Computed values

## ReSTe (space group F-43m, No. 216)
GGA-PBEsol results
V/N: 21.0 A^3/atom
observed: volume = 21.19 Å³/atom (diffraction)

## MoSnS₄ (space group P2₁/m, No. 11)
PBE+D3(BJ) results
V/N: 19.9 A^3/atom

## ordered InTe₀.₅Se₀.₂₅S₀.₂₅ (space group Pm, No. 6), free-standing 2D crystal, N = 2 layers
revPBE+D3(BJ) results
conduction band minimum below the vacuum level: 4.10 eV

## Nb2CAs MAX phase (space group P63/mmc)
r²SCAN results
unit cell dimension a: 3.342 Å
cell parameter along the c axis: 11.88 Å
observed: a = 3.322, c = 11.911 Å (293 K, powder XRD)

## Ga₂InAs₃ (space group P3m1, No. 156), neutral gallium-on-arsenic antisite (Ga_As) (next to 1 Ga and 3 In), 24-atom supercell, elemental reference states
GGA-PBE results
remark: doubtful
formation energy: 1.40 eV

## ZnO(10-10), 5.6 Å thick layer
GGA-PBEsol results
E_surf: 0.92 J/m2

## MoReSbS₂ (space group Pm, No. 6)
GGA-PBE results
calculated band-gap energy: 0.00 eV

## ordered In₀.₆Ga₀.₄Sb(100) (space group C2, No. 5), 20.1 Å thick layer
GGA-PBE results
remark: doubtful: it includes the strain energy of another functional's geometry
E_surf: 0.50 J/m2

## B1 ScAs, neutral scandium vacancy (V_Sc), As-rich case, periodic cell with 32 atoms
r²SCAN results
remark: doubtful: it includes the strain energy of another functional's geometry
formation energy: 2.52 eV

## Al₂NP (space group P3m1, No. 156), neutral oxygen interstitial (Oᵢ), biaxial ε∥ = -2%, (0001) plane in the ordered lattice's basis, cell size 36 atoms
PBE+D3(BJ) results
calculated electronic gap between occupied and empty levels: 0.000 eV

## ordered Mg₀.₅Cd₀.₂₅Zn₀.₂₅S (space group P3m1, No. 156)
RPBE results
reciprocal of the direction-averaged inverse hole effective mass: 0.628 mₑ

## Ti2CN (space group I41/amd), O substituting for N, 1 in 8
r²SCAN results
substitutional energy: -1.89 eV

## Ag₂KAsO₄(100) (space group I-42m, No. 121), 5.9 Å thick layer
r²SCAN results
E_surf: 0.39 J/m2

## Fe3Au5 (space group P2/m)
EAM (force field) results
V/N: 14.9 A^3/atom

## Al₂GaSb₃(010) (space group Imm2, No. 44), 13.1 Å thick layer
GGA-PBEsol results
ionization potential (IP): 4.72 eV

## hexagonal FeGe (space group P6/mmm)
GGA-PBEsol results
net magnetic moment μ: 0.64 μB/atom
observed: FeGe (B20, P213): saturation moment per atom = 0.5 μB (bulk, field-saturated helimagnet)

## PtZrSe₄, free-standing 2D crystal
GGA-PBE results
ionization potential (IP): 5.51 eV

## Si-II
GGA-PBE results
V/N: 15.4 A^3/atom
observed: Si (Fd-3m): volume = 20.02 Å³/atom (diffraction)

## TiZrN(010) (space group Cmmm, No. 65), 11.5 Å thick layer
SevenNet-l3i5 (machine-learned potential) results
E_surf: 1.46 J/m2

## 2H delafossite AlCuO₂
GGA-PBEsol results
calculated band-gap energy: 1.74 eV

## InAlN2 (space group Pna21)
PBE+D3 results
remark: doubtful: it includes the strain energy of another functional's geometry
formation energy: -0.74 eV/atom

## SnCSi₄ (space group P1, No. 1)
GGA-PBEsol results
isotropic aggregate VS: 4.123 km/s
elastic Debye temperature θD: 519.1 K

## Al₄ZnCu(100) (space group I422, No. 97), 12.2 Å thick layer
GGA-PBEsol results
avg. NN distance rNN: 2.511 Å
separation of the film's two opposite outermost atomic planes: 10.71 Å
minimum distance between any two atoms: 2.432 Å

## PtTiSi₂(100) (space group Pmn2₁, No. 31), 4.0 Å thick layer
GGA-PBE results
electronic DOS in a window of about ±0.2 eV centered on the Fermi energy: 0.606 states/eV per atom

## WRuO4 (space group Cmmm), (100) surface, 6.8 Å film
GGA-PBE results
vacuum work function: 5.63 eV

## vulcanite CuTe, neutral tellurium vacancy (V_Te), Te-rich case, periodic cell with 32 atoms
LDA results
remark: doubtful: it includes the strain energy of another functional's geometry
formation energy: 1.41 eV

## ordered LiTa₀.₅Nb₀.₅O₃ (space group R3, No. 146)
GGA-PBE results
V/N: 10.8 A^3/atom

## Ga2SbP (space group P-4m2)
GGA-PBE results
excess enthalpy over a mechanical mixture of F-43m GaSb and F-43m GaP: 67.20 meV atom⁻¹

## Ti₄C₃N(11-20) (space group R-3m, No. 166), 6.0 Å thick layer
GGA-PBEsol results
E_surf: 3.71 J/m2

## CoMg₂O₄ (space group Fd-3m, No. 227)
LDA+U results
largest local spin magnetic moment μ_spin: 3.125 Bohr magnetons

## B2 MoTa
PET-MAD-S 1.6 (machine-learned potential) results
V/N: 16.8 A^3/atom

## ordered Cd₀.₂Zn₀.₈Te₀.₁S₀.₅Se₀.₄ (space group Pm, No. 6)
PET-OMat-S (machine-learned potential) results
V/N: 23.6 A^3/atom